| Formula | Symmetry | System | Method | Volume [Å³ per atom] | measured |
|---|---|---|---|---|---|
| MoCo2B4 | Immm | +1.5% biaxial strain in the (010) plane | AM05 | 8.1 | unstrained MoCo2B4 (Immm): volume 8.34 Å³/atom (diffraction) |